## SnPd2Lu2Li2Si [R3m], at the lattice parameters of Li2Lu2Pd2SiGe
DFT-PBEsol results
K_0: 130 GPa

## W4Mn8TiTa3 [Pm-3m]
DFT-PBEsol results
ΔE_f: -0.14 eV atom⁻¹

## Ga2TeS [P-3m1], uniaxial strain ∥ [1-100]: +1.6%
BEEF-vdW results
strain-induced change in total energy: 1.183 meV per atom
uniaxial stress (tension positive): 0.976 GPa

## HfSc2MgO6 [R3]
MS0 results
remark: doubtful
effective mass of electrons: 2.15 m0

## Ta7Mo [P4/mmm], -1% biaxial strain in the (001) plane
DFT-r2SCAN results
strain perpendicular to the (001) plane: 1.137 %

## PtNbS2Se2 [Pm], at 2 gigapascals
r2SCAN+D3(BJ) results
average volume per atom: 19.6 Å^3/atom

## Sn3SrBa2O9 [C2/m], at the lattice parameters of Ba2SrTi3O9
vdW-DF-C09 results
computed E_g: 2.08 eV

## SbS [P-3m1], (0001) biaxial strain, ε = -1%
PBEsol+D3 results
remark: doubtful: it relaxed to a cell whose proportions differ from the given one's by over 8%
strain-induced change in total energy: 1.502 meV per atom
average in-plane normal stress (+ tensile, − compressive): -0.998 GPa

## C4H4O2 [P-1], at 4 gigapascals
HSE06+D3 results
remark: without LO-TO splitting
highest phonon wavenumber at q = 0 (without LO–TO splitting): 3179 cm⁻¹

## RbIF [I4/mmm]
DFT (LDA) results
average volume per atom: 27.5 Å^3/atom

## Ag4FeLu5 [P4/mmm]
DFT-PBEsol results
ΔE_f: -0.24 eV atom⁻¹

## Ag [Im-3m], uniaxial strain ∥ [001]: +2.4%
DFT-PBEsol results
average volume per atom: 16.7 Å^3/atom
measured: unstrained Ag (Fm-3m): volume 16.87 Å³/atom (diffraction)